[CHGNet 0.3.0 (machine-learned potential)] CuTiO2 (R-3m): volume per atom = 11.6 Å^3/atom
[PET-OMat-S (machine-learned potential)] Pb2SnTiO6 (Pmm2), sheared by +2.25% between the [100] and [010] axes: strain energy per atom = 1.821 meV per atom, τ_shear = 1.728 GPa
[DFT (PBE)] B2 TiRu (Pm-3m): density of states within about 0.2 eV of the Fermi energy = 0.256 states/eV per atom, ⟨vF⟩ = 7.064 10⁵ m/s
[DFT (r2SCAN)] Na2PdC2 (P-3m1), P = 5 GPa: conduction-band effective mass = 0.21 m0
[DFT (PBEsol)] Co6Cu (R-3m), +2% biaxial strain parallel to (0001): volume per atom = 10.8 Å^3/atom
[DFT (PBEsol)] Ti2TaMo3 (Cmmm), -1% biaxial strain in the (001) plane: a-axis lattice constant = 3.144 Å, lattice constant b = 4.546 Å, length of lattice vector c = 13.10 Å, crystallographic density Dx = 10.01 g/cm^3, mean nearest-neighbour (NN) spacing = 2.676 Å, d_min(Mo–first shell) = 2.652 Å
[DFT-LDA] Y6ScGaN8 (C2/m): a-axis lattice constant = 21.70 Å, lattice constant b = 3.324 Å, length of lattice vector c = 5.823 Å, crystallographic density Dx = 6.043 g/cm^3, mean nearest-neighbour (NN) spacing = 2.320 Å, β (conventional cell) = 95.94 deg
[DFT (PBEsol)] K2Be2AsSb (P-6m2): volume per atom = 24.8 Å^3/atom
[optB88-vdW] TiCo (P4/nmm): density of states within about 0.2 eV of the Fermi energy = 1.147 states/eV per atom, ⟨vF⟩ = 2.698 10⁵ m/s
[PET-MAD-S 1.6 (machine-learned potential)] AgSn2As2 (R-3m): volume per atom = 23.8 Å^3/atom
[DFT (PBEsol)] Ti4PtNi3Si4 (Pm), -1.2% biaxial strain parallel to (001): computed band gap = 0.00 eV
[DFT (PBE)] TaCu (C2/m), biaxially strained by +2% in the (010) plane, cell otherwise fixed: mean nearest-neighbour (NN) spacing = 2.558 Å, d_min(Cu–first shell) = 2.420 Å, maximum first-shell bond length around copper = 3.253 Å
[DFT (PBE)] NaAsF6 (Fm-3m), on the lattice of NaSbF6: computed band gap = 4.25 eV
[DFT (PBEsol)] TaSnC2 (P-4m2) (remark: without LO-TO splitting): highest Γ-point phonon frequency = 642 cm-1
[PET-MAD-S 1.6 (machine-learned potential)] InAuO (Cmme), -3% biaxial strain parallel to (100): volume per atom = 19.8 Å^3/atom
[DFT-LDA] Al3Ta3N8 (P-6), P = 5 GPa: a-axis lattice constant = 8.148 Å, length of lattice vector c = 3.232 Å, crystallographic density Dx = 6.577 g/cm^3, mean nearest-neighbour (NN) spacing = 1.851 Å, d_min(Ta–first shell) = 1.868 Å, maximum first-shell bond length around tantalum = 1.966 Å
[PET-OMat-S (machine-learned potential)] TiWCo4 (F-43m) (remark: without LO-TO splitting): highest Γ-point phonon frequency = 382 cm-1
[PET-OMAD-S (machine-learned potential)] cupric oxide (P42/mnm): volume per atom = 11.6 Å^3/atom; vs experiment: CuO (C2/c): volume = 10.13 Å³/atom (diffraction)
[SevenNet-0 (machine-learned potential)] Ru3Co2Ni (P-3m1): ΔEf = 0.17 eV/atom
[DFT-LDA] Al2NP (P3m1): shear modulus (VRH average) = 58.26 GPa, Hill-averaged Young's modulus = 150.9 GPa, single-crystal elastic constant C11 = 195.9 GPa, single-crystal elastic constant C12 = 83.24 GPa, single-crystal elastic constant C13 = 72.92 GPa, single-crystal elastic constant C33 = 262.3 GPa
[SCAN] SbTaN2O (Fmmm) (remark: doubtful: it includes the strain energy of another functional's geometry): ΔEf = -0.87 eV/atom
[rev-vdW-DF2] trigonal Ge2Bi2Te5, biaxially strained by -1.5% in the (0001) plane, cell otherwise fixed: strain energy per atom = 4.556 meV per atom, average in-plane normal stress (+ tensile, − compressive) = -1.555 GPa
[GFN1-xTB (tight binding)] zinc-blende gallium nitride, +2% biaxial strain parallel to (001): strain energy per atom = 4.695 meV per atom, average in-plane normal stress (+ tensile, − compressive) = 2.861 GPa
[WC] lithium nitride hydride (I41/a): ΔEf = -0.53 eV/atom